Calculated properties

HfSSe, nanosheet by PW91 => EA 5.10 eV
TaWS$_3$Se (P3m1), As$_\text{S}$ defect (site 2 of 3), 1 out of 12 by PBE+D3(BJ) (remark: doubtful) => DOS within ~0.4 eV of E$_F$ 0.465 states/eV per atom
MoP$_2$ (010) (Cmc2$_1$), film 11.1 angstroms in thickness by GGA-PBEsol => DOS within ~0.2 eV of E$_F$ 0.267 states/eV per atom
GaSe (10$\bar{1}$0) (P6$_3$/mmc), film 9.8 angstroms in thickness by LDA => DOS within ~0.2 eV of E$_F$ 0.302 states/eV per atom
Lu$_5$Sc$_3$Te (P$\bar{6}$2m) by WC (remark: doubtful: it includes the strain energy of another functional's geometry) => formation energy referenced to the P$\bar{6}$2m phases of Lu$_8$Te and Sc$_8$Te 23.64 meV per atom
InAlPSb (R3m), (11-20) surface, 8.5 Å film by r²SCAN => mean nearest-neighbour (NN) spacing 2.467 Å, extent of the slab's atomic coordinates along the surface normal 7.221 Å, minimum nearest-neighbour distance 2.308 Å
Ga5As3Sb2 (Cm), Te substituting for As (site 1 of 3), 1 in 9 by GGA-PBEsol => a 7.285 Å, b 4.195 Å, lattice parameter c 17.05 Å, ⟨d$_{NN}$⟩ (dopant site, 4-fold coordination) 2.739 Å, volumetric strain based on volume per atom 2.036 %
NbW$_2$MoS$_8$ (P3m1), neutral V$_\text{S}$ defect (site 8 of 8), 36 atoms per supercell by PBE+D3(BJ) (remark: doubtful) => DOS within ~0.4 eV of E$_F$ 0.241 states/eV per atom
hcp Cd (P6$_3$/mmc), Ag$_\text{Cd}$ defect, 6.25% Ag-doped, under +2% (0001) epitaxial strain by r²SCAN => DOS within ~0.4 eV of E$_F$ 0.307 states/eV per atom
Cd$_4$P$_6$ICl (C2) by PBEsol+D3(BJ) => orientationally averaged effective hole mass (harmonic average) 0.489 m_0
Ga$_4$Al$_2$P$_5$N (C2) by r²SCAN => mean N–neighbor distance (4 nearest neighbors) 2.012 Å, mean P–neighbor distance (4 nearest neighbors) 2.350 Å
rhombohedral WS$_2$, nanosheet, N = 4 layers by vdW-DF => theoretical VBM–CBM gap 1.11 eV [experiment: WS2 (R3m): optical gap 2.0 eV (nanostructure, 1 layer, 295 K, photoluminescence)]
HfVO$_4$ (010) (Pc), film 14.8 angstroms in thickness by PW91 => magnetization M 0.17 μB per atom
Ni3S2 (R32) by RPBE => DOS within ~0.2 eV of E$_F$ 0.426 states/eV per atom
NbMo$_2$ (10$\bar{1}$0) (P$\bar{3}$m1), film 10.5 angstroms in thickness by GGA-PBEsol (remark: doubtful: the cells may differ in a second way, such as a distortion that only some of them made, so their differences needn't come from the stated change) => mean nearest-neighbour (NN) spacing 2.548 Å, extent of the slab's atomic coordinates along the surface normal 8.455 Å, minimum nearest-neighbour distance 2.505 Å
SnSe$_2$ (Fd$\bar{3}$m) by GGA-PBE => ΔH$_f$ -0.33 eV atom⁻¹ [experiment: SnSe2 (P-3m1): formation enthalpy -125 kJ/mol (298 K)]